Computed values

rVV10 gives LiGaSSe (Cm) a formation enthalpy of -0.90 eV per atom. PBEsol predicts that HfV2C3 (P-3m1) has a formation enthalpy of -0.61 eV per atom. r2SCAN+rVV10 predicts that HgSnS2 (P4/mmm) has a formation enthalpy of -0.35 eV per atom. mBEEF predicts that NbV2C (Cmcm) (remark: doubtful: it includes the strain energy of another functional's geometry) has a formation enthalpy of -0.39 eV per atom. r2SCAN predicts that RhCdIn (Imma) has a formation enthalpy of -0.36 eV per atom. N12 predicts that rhombohedral LaFeO3 (remark: doubtful) has a formation enthalpy of -2.37 eV per atom. Experimentally, LaFeO3 (Pnma) has a formation enthalpy of -1351 kJ/mol (compiled experimental thermochemistry). PET-OMat-S (machine-learned potential) predicts that NaIrSe2 (R3m) has a formation enthalpy of -0.58 eV per atom. LDA gives Au2Al2SSe3 (C2) (remark: doubtful: it relaxed to a cell whose proportions differ from the given one's by over 8%) a formation enthalpy of -0.53 eV per atom. SOGGA gives Zr2Ti2GeSi (P4mm) a formation enthalpy of -0.86 eV per atom. SevenNet-0 (machine-learned potential) predicts that Ca2Rh3Pt2B4 (Fmmm) has a formation enthalpy of -0.67 eV per atom. PET-MAD-S 1.6 (machine-learned potential) gives SrMgCd5 (I-4m2) a formation enthalpy of -0.25 eV per atom. SevenNet-l3i5 (machine-learned potential) gives BaMgHg2Al2 (P-3m1) a formation enthalpy of -0.25 eV per atom. r2SCAN predicts that elpasolite Cs2NaLuBr6 has a formation enthalpy of -2.20 eV per atom. LDA predicts that Ru3CdSiGe (I4/mmm) (remark: doubtful: it includes the strain energy of another functional's geometry) has a formation enthalpy of -0.23 eV per atom. TM predicts that Sc2Hf2BiSb (I4mm) has a formation enthalpy of -0.59 eV per atom. HSE06+D3(BJ) predicts that Zr2SiPTe2 (P-4m2) has a formation enthalpy of -1.13 eV per atom. r2SCAN predicts that CuZnHgBO4 (I-4) has a formation enthalpy of -1.30 eV per atom. PBEsol predicts that Hf2AlN (R-3m) has a formation enthalpy of -1.10 eV per atom. HSE06 gives Y4AsBi2Sb (Cmmm) a formation enthalpy of -1.34 eV per atom. PBEsol predicts that Y2AuCu (Amm2) has a formation enthalpy of -0.57 eV per atom. LAK gives CaIrPd (Imma) (remark: doubtful: it includes the strain energy of another functional's geometry) a formation enthalpy of -0.54 eV per atom. rSCAN gives ordered Cs0.5K0.5F (R-3m) (remark: doubtful: it includes the strain energy of another functional's geometry) a formation enthalpy of -2.84 eV per atom. HSE06 predicts that Hf3N (P6_322) has a formation enthalpy of -1.01 eV per atom. TM gives Cs2AgRhCl6 (Fm-3m) a formation enthalpy of -1.32 eV per atom.